| compound | symmetry | functional | remark | result | observed |
|---|---|---|---|---|---|
| Rb2Tl2PbO6 | C2/m, monoclinic | r2SCAN | - | E_form -1.1 eV/atom | - |
| Ag4Br | Cmcm, orthorhombic | rev-vdW-DF2 | - | crystallographic density D_x 8.17 g/cc; E_compound − E_competing phases 43 meV per atom; density of states at the Fermi energy 0.21 per eV per atom | - |
| Be6Al4Si8C11N4 | Cm, monoclinic | r2SCAN | - | electronic contribution to the dielectric constant from r2SCAN 5.92 | - |
| Mg16Cr3S19 | R-3m | r2SCAN | - | calculated band gap E_g 0.0 eV | - |
| spinel tricobalt tetraselenide | - | Boltzmann equation in r2SCAN | - | fractional contribution of intermode tunnelling to κ_ph at room temperature from the phonon Boltzmann equation in r2SCAN 1.93 %; mean relative phonon linewidth at room temperature (r2SCAN) 0.4 % | - |
| Nb2V2C3 | C2/m, monoclinic | r2SCAN | - | average volume per atom 11 Å3/atom | - |
| chalcopyrite lithium indium ditelluride | I-42d, tetragonal | r2SCAN | - | crystallographic density D_x 4.69 g/cc; E_compound − E_competing phases -39 meV per atom; cohesive energy E_c 2.91 eV/atom | density = 4.87 g/cm³ (tetragonal) |
| NaLiZn3Ge3P4S4 | P-4 | HSE06 | - | average volume per atom 21 Å3/atom | - |
| Fe4As2O9 | Pbam, orthorhombic | r2SCAN+U | - | E_form -1.6 eV/atom | - |
| Sc4HO3 | Pm-3m, cubic | r2SCAN | - | maximum local moment m_max 0.16 μB; magnetization 0.16 T; spin polarization ratio at the Fermi energy (absolute value) 28 %; E(lowest non-FM order) − E(FM) 6 meV per magnetic atom | - |
| lutetium monotelluride | P63/mmc, hexagonal | r2SCAN+rVV10 | - | average volume per atom 27 Å3/atom | LuTe (Fm-3m): volume = 26.48 Å³/atom (diffraction) |
| zinc tungsten oxide | C2/m, monoclinic | r2SCANh | without LO-TO splitting | highest optical phonon frequency at Γ 978 cm⁻¹ | ZnWO4 (wolframite, P2/c): highest zone-centre phonon = 906.9 cm⁻¹ (298 K, highest Raman-active mode, Ag; infrared modes not listed, Raman spectroscopy) |
| LiAlGe6(101) | P-1, triclinic | r2SCAN+rVV10 | may be polar | specific surface energy 1.1 J m-2 | - |
| Hf2Be2C3 | R-3m | phonons alone in r2SCAN, at 300 K | - | mean free path of conduction electrons at room temperature with the r2SCAN meta-GGA 23.6 nm | - |
| Tl4PbO3 | Cm, monoclinic | rev-vdW-DF2 | - | total magnetic moment per atom 0.0 μB/atom | - |
| VW3 | Fm-3m, cubic | PBEsol | - | bulk modulus B 296 GPa | - |
| Ti4SiN2 | Cmcm, orthorhombic | r2SCAN | - | average volume per atom 12 Å3/atom | - |
| MgV3O7 | Pmmn | r2SCAN+U | - | shear modulus G 25 GPa; tensile modulus 69 GPa | - |
| Mg2PdSb | Fm-3m, cubic | r2SCAN | - | average volume per atom 19 Å3/atom | - |
| Gd2Hf2O7 | Fd-3m | r2SCAN | - | maximum local moment m_max 6.86 μB; magnetization 0.00 T; E(lowest non-FM order) − E(FM) -2 meV per magnetic atom | - |
| WMoS4 | Pmma, orthorhombic | G0W0 with spin-orbit coupling | - | calculated band gap E_g 1.4 eV | WMoS4 (alloy, P63/mmc): band gap = 1.4 eV (photoluminescence at ambient conditions) |
| VW | Pm-3m | r2SCAN | - | E_form -0.1 eV/atom | - |
| SbAs | P63mc | r2SCAN+D4 | - | crystallographic density D_x 5.69 g/cc; E_compound − E_competing phases 21 meV per atom; density of states at the Fermi energy 0.13 per eV per atom | SbAs (allemontite, R-3m): density = 6.277 g/cm³ (X-ray cell) |
| CsCuGeSe3 | P4212, tetragonal | HSE06 | - | calculated direct band gap 2.21 eV; crystallographic density D_x 4.18 g/cc; E_compound − E_competing phases 23 meV per atom | - |
| TaV5C3 | C2/m | r2SCAN | - | crystallographic density D_x 7.52 g/cc; E_compound − E_competing phases 109 meV per atom; cohesive energy E_c 6.50 eV/atom; density of states at the Fermi energy 0.65 per eV per atom | - |
| Nd2LuGa5O12 | I-42d, tetragonal | GW (G₀W₀@r2SCAN) | 4f levels left out | calculated band gap E_g 5.7 eV | - |
| IrPd2PtCu4As | Amm2, orthorhombic | r2SCAN+rVV10 | - | shear modulus G 59 GPa; tensile modulus 160 GPa | - |
| PrRe4Si2 | Cmmm, orthorhombic | r2SCAN | - | average volume per atom 17 Å3/atom | - |
| sodium aurate | Cmcm, orthorhombic | Boltzmann equation in the hybrid HSE06 | - | wave-like tunneling fraction of κ_L at room temperature from the Boltzmann transport equation with HSE06 1.69 %; lattice thermal conductivity anisotropy κ_max/κ_min at room temperature (HSE06) 14.6; κ_L along the lowest-κ_L direction (HSE06, 300 K) 2.37 W/m·K; average frequency-normalised phonon broadening at room temperature at the HSE06 level 2.7 %; direction-averaged lattice thermal conductivity κ_lat at room temperature from the HSE06 phonon BTE 13.30 W/m·K | - |
| CaAl2SiS6 | Cmce, orthorhombic | PBEsol | - | E_form -1.2 eV/atom | - |
| chalcopyrite beryllium silicon nitride | - | G₀W₀@r2SCAN | - | calculated minimum direct band gap (G0W0+SOC) 5.72 eV; smallest vertical gap minus band gap by single-shot GW including spin-orbit effects 0.00 eV | - |
| terbium diantimonide | Cmce, orthorhombic | r2SCAN+rVV10 | - | crystallographic density D_x 8.10 g/cc; E_compound − E_competing phases 28 meV per atom; density of states at the Fermi energy 0.25 per eV per atom | - |